Q: What does DFT-PBEsol give for TiCrN2 (P-3m1) (-0.5% biaxial strain in the (0001) plane)?
A: The volume per atom is 8.8 Å³/atom.

Task: estimate the DFT-PBE result for orthorhombic CuBiS₂ (Pnma) (+1.5% uniaxial strain along [100]).
Answer: direction-averaged hole mass mh (harmonic mean) 3.836 mₑ, elastic strain energy 0.896 meV atom⁻¹ and uniaxial stress σ (positive in tension) 0.924 GPa

Task: estimate the SevenNet-0 (machine-learned potential) result for PdAl (R-3m) (on the lattice of AuAl).
Answer: stiffness matrix element C44 36.75 GPa, Poisson's ratio νH in the Hill approximation 0.387, polycrystalline longitudinal elastic wave velocity vl 3.886 km/s, vt (polycrystal) 1.667 km/s and Debye temperature from elastic constants 216.0 K

Q: What does DFT-PBE give for monoclinic ordered Cd₀.₅Zn₀.₅MnTe₂ (Cm) (-2% biaxial strain in the (001) plane)?
A: The largest local spin magnetic moment μ_spin is 4.784 μB.

Task: estimate the DFT-r2SCAN result for brucite-type H₂CoO₂ (-1.5% biaxial strain in the (0001) plane, other dimensions held).
Answer: spin polarization near the Fermi level -100 % and largest local spin magnetic moment μ_spin 2.702 μB

Q: What does DFT-PBEsol give for orthorhombic ScPb₂NbO₆ (Amm2) (-1.5% biaxial strain in the (001) plane, other dimensions held) (remark: doubtful)?
A: The CBM effective mass is 1.01 mₑ.

Task: estimate the DFT-PBEsol result for trigonal YScBN₃ (P3m1).
Answer: lowest q = 0 optical phonon frequency ν_opt (minus sign if imaginary) -505.7 cm⁻¹

Task: estimate the DFT-HSE06 result for rhombohedral CdCl₂ (R-3m) (-1.5% biaxial strain in the (0001) plane).
Answer: calculated VBM–CBM gap 4.67 eV
Experimentally, unstrained CdCl2 (R-3m) has a band gap of 6.4 eV (single crystal, near-normal-incidence reflectance).

Q: What does DFT-PBE give for trigonal TiSnSe₄ (P-3m1)?
A: The Fermi-level density of states is 0.182 states/eV per atom.

Q: What does PBE+D3(BJ) give for orthorhombic PbSnO₃ (Cmcm)?
A: The B0 is 94 GPa.

Task: estimate the PET-MAD-S 1.6 (machine-learned potential) result for monoclinic VW₂Ge₃Si₃ (Cm) (-1.5% biaxial strain in the (001) plane).
Answer: elastic strain energy 8.725 meV atom⁻¹ and mean biaxial stress (tension positive) -6.918 GPa

Q: What does MACE-MPA-0 (machine-learned potential) give for orthorhombic ScPb₂TaO₆ (Imm2) (Pmm2 order with 100% unlike pairs)?
A: The formation energy from the elements is -2.53 eV per atom.

Task: estimate the RPBE result for a 2D form of CuCrO₄.
Answer: calculated VBM–CBM gap 0.00 eV

Task: estimate the SevenNet-l3i5 (machine-learned potential) result for Sn2GeSiO8 (Pmmm).
Answer: modulus of rigidity (Hill average) 111.3 GPa, polycrystalline Young's modulus (Hill) 283.8 GPa, Poisson's ratio νH in the Hill approximation 0.275, polycrystalline longitudinal elastic wave velocity vl 7.698 km/s, vt (polycrystal) 4.287 km/s and Debye temperature from elastic constants 645.9 K

Q: What does optB88-vdW give for orthorhombic Hf₃Nb₅C₂N₆ (Amm2) (-1% biaxial strain in the (001) plane)?
A: The electronic DOS in a window of about ±0.4 eV centered on the Fermi energy is 0.327 states/eV per atom.

Q: What does GFN1-xTB (tight binding) give for 2H-Si₀.₅Ge₀.₅?
A: The modulus of rigidity (Hill average) is 38.04 GPa, the polycrystalline Young's modulus (Hill) is 97.73 GPa and the E − E(Cm) is 23.93 meV atom⁻¹.

Q: What does DFT-PBEsol give for monoclinic Ga₂O₃ (+3% biaxial strain in the (001) plane)?
A: The calculated lowest direct bandgap is 1.321 eV.
Measurements on unstrained Ga2O3 (β, C2/m) find a smallest direct gap of 4.9 eV (ARPES).

Q: What does DFT-PBEsol give for cubic YCu₂Er (Fm-3m)?
A: The density is 8.012 g/cm^3, the mean nearest-neighbour (NN) spacing is 2.955 Å, the lattice parameter a is 6.824 Å and the mean distance between the erbium site and the 8 closest atoms is 2.955 Å.

Q: What does DFT (LDA) give for trigonal ordered GaTe₀.₂₅Se₀.₂₅S₀.₅ (P3m1)?
A: The direction-averaged hole mass mh (harmonic mean) is 0.246 mₑ.

Q: What does DFT-PBE give for a 2D form of ordered W₀.₅Mo₀.₅Te₂ (+1% biaxial strain in its plane)?
A: The WF is 4.45 eV.

Task: estimate the DFT-PBE result for tetragonal Ba₂SnTiO₆ (P4/mmm) (+1% biaxial strain in the (110) plane, other dimensions held).
Answer: calculated VBM–CBM gap 1.43 eV

Task: estimate the MACE-MPA-0 (machine-learned potential) result for orthorhombic ScTaO₄ (Cmc2₁) (at 10 GPa).
Answer: volume per atom 12.1 Å³/atom

Q: What does optB88-vdW give for rhombohedral GaFeO₃ (R32) (-2.4% biaxial strain in the (11-20) plane) (remark: not the ground state)?
A: The largest local spin magnetic moment μ_spin is 4.040 μB.
Experimentally, unstrained GaFeO3 (Pc2_1n, Pna21) has an ordered moment of 4.5 μB (for Fe, Fe2 site).

Task: estimate the GLLB-SC result for orthorhombic AlB₃N₄ (Imm2) (at 6 GPa).
Answer: CBM effective mass 0.67 mₑ